First-principles data

crystal; space group; case; functional; volume per atom [Å³/atom]; experiment
InB4P4Sb; I-4; -; r²SCAN; 15.0; -
LiCu2PSe4; I-42m; -; r2SCANh; 21.2; -
ZnAl2O4 spinel; Fd-3m; -2.25% uniaxial strain along [110]; LDA; 9.1; unstrained ZnAl2O4 (Fd-3m): volume 9.44 Å³/atom (diffraction)
HfFe5; F-43m; +3.6% uniaxial strain along [110]; PET-OMat-S (machine-learned potential); 13.1; -
Cs2SrSn2SeS3; Cm; -; r²SCAN; 33.3; -
Ca2AuAs; Fm-3m; -; PET-OMat-S (machine-learned potential); 24.2; -
Ca6Sn2O; Fm-3m; -; SevenNet-l3i5 (machine-learned potential); 26.9; -
LaGa6Pd; P4/mmm; -; optB88-vdW; 19.9; -
TiRh5; Cmmm; -; BEEF-vdW; 14.4; -
TiNbGaC; P-3m1; -; r2SCAN+rVV10; 13.9; -
Ga3PAs2; P3m1; -; GGA-PBEsol; 21.8; -
ordered BaS0.25Se0.75; Pmmm; -; PET-MAD-S 1.6+D3(BJ) (machine-learned potential); 35.1; -